Simulation summary

| Formula | Symmetry | System | expt. | Functional | Remark | Result |
|---|---|---|---|---|---|---|
| Mg-Al compound Mg2Al5 | I4/mmm | - | - | r2SCAN+rVV10 | - | N(E) within ~0.2 eV of EF 0.370 states/eV per atom |
| In2B3N5 | Fmm2 | - | - | vdW-DF-cx | - | average volume per atom 11.3 Å³/atom |
| Ti-Ir-Au compound Ti4IrAu3 | P4/mmm | - | - | PBEsol | - | N(E) within ~0.2 eV of EF 1.415 states/eV per atom |
| MgCdSSe | P3m1 | - | - | PBE | - | theoretical Eg (direct) 1.642 eV |
| AlGa3N2As2 | P3m1 | - | - | PET-MAD-S 1.6 (machine-learned potential) | - | ΔEf -0.31 eV atom⁻¹ |
| Cd2Fe2O5 | Cc | - | - | PBE+U | - | cell length a 15.65 Å; b 5.622 Å; unit-cell parameter c 5.614 Å; lattice angle β of the conventional cell 111.0 degrees |
| PtSb (platinum antimonide) | P6_3/mmc | with the lattice vectors of PtBi | - | r²SCAN | - | minimum optical phonon frequency ω_min at the Γ point (imaginary modes negative) 14.04 cm-1 |
| fluorite-type CuAl2 | Fm-3m | - | CuAl2 (θ, I4/mcm): density 4.36 g/cm³ | PBEsol | - | cell length a 5.729 Å; density 4.150 g/cm3; average nearest-neighbor distance 2.481 Å; minimum distance from Cu to its nearest neighbors 2.481 Å; maximum distance from Cu to its first-shell neighbors 2.481 Å |
| wurtzite AlN | P63mc | +2.4% biaxial strain in the (0001) plane | - | rev-vdW-DF2 | - | strain energy Es 16.10 meV per atom; average in-plane stress (σxx + σyy)/2 (tensile > 0) 9.746 GPa |
| CoPdSi | F-43m | - | - | PBE | - | bulk modulus K 173 GPa |
| Sb2FeNiS2 | Pm | - | - | PET-OMat-S (machine-learned potential) | - | bulk modulus K 80 GPa |
| GaAlInScO6 | R3 | -0.75% isotropic strain within the (0001) plane | - | PBEsol | doubtful | strain component in the direction normal to (0001) 0.609 % |
| W-Mo compound W5Mo | Cmmm | uniaxial strain ε = -1% along [100] | - | PET-OMat-S (machine-learned potential) | - | strain energy Es 1.953 meV per atom; axial stress under uniaxial loading (tensile positive) -3.889 GPa |
| Ga2Sr4PN | Amm2 | - | - | MACE-MPA-0 (machine-learned potential) | - | average volume per atom 28.5 Å³/atom |
| Co-Fe compound CoFe | Cm | uniaxial strain ε = +0.8% along [100] | unstrained CoFe (Pm-3m): volume 11.66 Å³/atom (diffraction) | MEAM (force field) | - | average volume per atom 11.5 Å³/atom |
| BC2N | Pmm2 | -2.25% isotropic strain within the (100) plane | unstrained BC2N (phase not stated): band gap 2.0 eV | HSE06@PBE | - | theoretical VBM–CBM gap 2.92 eV |